Calculated properties

## BaPbO₂ (space group Pma2)
HSE06@PBE results
theoretical band gap: 2.55 eV

## Ru₂Ni (space group P6₃/mmc)
SevenNet-l3i5 (machine-learned potential) results
energy of formation: 0.15 eV/atom

## HfTiCN (space group P4/mmm)
PET-OMAD-S (machine-learned potential) results
bulk modulus: 253 GPa

## NaBH₄ (space group P4₂/nmc)
DFT-PBEsol results
energy of formation: -0.33 eV/atom
experiment: NaBH4 (Fm-3m): formation enthalpy = -183 kJ/mol (298 K)

## ordered AlSe₀.₅S₀.₅ (space group P6̄m2), 2 GPa
PBE+D3(BJ) results
volume: 21.7 Å³/atom

## ordered Hf₀.₂₅Zr₀.₇₅S₁.₇₅Se₀.₂₅ (space group P3m1), 4.5 GPa
HSE06@PBE results
theoretical smallest direct gap: 2.028 eV

## ordered W₀.₇₅Mo₀.₂₅S₂ (space group Imm2), -4.5% strain applied along the [100] axis
GFN1-xTB (tight binding) results
energy relative to the unstrained cell: 22.74 meV/atom
uniaxial stress, positive in tension: -10.04 GPa

## VCr₂O₆ (space group Cmmm)
PET-OMat-S (machine-learned potential) results
energy relative to the P42/mnm order: -1.550 meV/atom

## ordered PbHf₀.₅Ti₀.₅O₃ (space group P4/mmm), 10 GPa
DFT-PBEsol results
change in volume: -4.821 %

## Ti₃CrMo₂N₆ (space group P6̄)
MACE-MPA-0 (machine-learned potential) results
energy of formation: -0.79 eV/atom

## MnCoNi₆ (space group P4/mmm)
DFT (r2SCAN) results
net moment: 1.27 μB/atom

## trigonal Se (space group P3221)
PBE+D3(BJ) results
density: 5.373 g/cm³
mean distance to the nearest neighbour: 2.444 Å
lattice constant a: 4.059 Å
lattice constant c: 5.131 Å
shortest distance from Se to another atom: 2.444 Å
experiment: density = 4.79 g/cm³ (α, blue, hexagonal, 293 K), a = 4.364, c = 4.959 Å (trigonal A8, 298 K)

## Ni₂Au₃Al₃ (space group P4mm)
DFT-PBEsol results
energy of formation: -0.33 eV/atom

## SrPbTi₂O₆ (space group Fm3̄m), at the lattice parameters of SrCaTi₂O₆
DFT-PBE results
theoretical smallest direct gap: 2.072 eV

## V₂NiS₅, sheet
DFT-PBE results
work function: 5.70 eV

## SnPbZrTiO₆ (space group Imm2), (001) biaxial strain, ε = -1.2%
DFT-PBEsol results
hole mass (harmonic mean over directions): 0.535 m_e
energy relative to the unstrained cell: 1.893 meV/atom
mean in-plane stress, positive in tension: -1.697 GPa

## BaCO3 (space group Pnma)
DFT-PBE results
volume: 17.4 Å³/atom
experiment: volume = 15.19 Å³/atom (diffraction)

## ordered In₀.₅Ga₀.₅Se₀.₅Te₀.₅ (space group R3m), (0001) biaxial strain, ε = -1%
DFT (LDA) results
remark: without LO-TO splitting
top optical phonon: 257 cm-1

## Ba₂SiNbS₆ (space group P3̄m1)
MACE-MPA-0 (machine-learned potential) results
lowest optical phonon at the zone centre (negative if imaginary): -127.3 cm⁻¹

## WMo₆ (space group R3̄), (0001) biaxial strain, ε = -3%
MACE-MPA-0 (machine-learned potential) results
volume: 15.3 Å³/atom

## ordered WSe₁.₂₅Te₀.₇₅ (space group Cm), (100)-plane biaxial strain: +2.4%, cell clamped out of plane
SevenNet-0+D3(BJ) (machine-learned potential) results
energy relative to the unstrained cell: 15.42 meV/atom
mean in-plane stress, positive in tension: 4.453 GPa

## CuMnV₂Te₇ (space group C2)
PET-OMat-S (machine-learned potential) results
remark: doubtful: it relaxed to a cell whose proportions differ from the given one's by over 8%
lowest optical phonon at the zone centre (negative if imaginary): 27.74 cm⁻¹

## Ti₃SeS₂ (space group P6̄m2), +0.5% strain applied along the [0001] axis
DFT-PBE results
energy relative to the unstrained cell: 0.259 meV/atom
uniaxial stress, positive in tension: 1.223 GPa

## ordered Ge₀.₂₅Si₀.₇₅O₂ (space group Cmmm), (010) biaxial strain, ε = -3%
DFT-PBE results
remark: without LO-TO splitting
top optical phonon: 949 cm-1

## PtSi (space group P63mc)
DFT-PBE results
volume: 19.5 Å³/atom
experiment: PtSi (Pnma): volume = 14.79 Å³/atom (diffraction)

## cubic perovskite RbPbCl₃ (space group Pm3̄m), 1 GPa
GLLB-SC results
mean electron mass: 0.29 m_e

## BeS₂ (space group Cccm), (001) biaxial strain, ε = +4.5%
PBE+D3 results
mean electron mass: 0.38 m_e

## ordered Ca₀.₇₅Sr₀.₂₅ (space group Pm3̄m)
PBEsol+SOC results
remark: doubtful
density of states within about 0.2 eV of the Fermi level: 1.311 states/eV per atom
mean Fermi velocity: 3.248 10⁵ m/s

## ordered Ge₀.₈₁₂₅Si₀.₁₈₇₅ (space group Cm), -0.5% strain applied along the [010] axis
GFN1-xTB (tight binding) results
energy relative to the unstrained cell: 0.190 meV/atom
uniaxial stress, positive in tension: -0.497 GPa

## TaNb2P3 (space group Fdd2), +0.75% biaxial strain in the (001) plane
DFT-PBEsol results
lattice constant a: 4.725 Å
lattice constant b: 14.18 Å
lattice constant c: 11.20 Å
density: 8.142 g/cm³
mean distance to the nearest neighbour: 2.517 Å
shortest distance from P to its first shell of neighbours: 2.517 Å

## Cs₂AuSbI₆ (space group P4/mmm)
PBE+D3(BJ) results
remark: doubtful: it includes the strain energy of another functional's geometry
energy of formation: -1.02 eV/atom

## Mg₂HfSnO₆ (space group P4/mmm)
DFT-PBEsol results
volume: 12.9 Å³/atom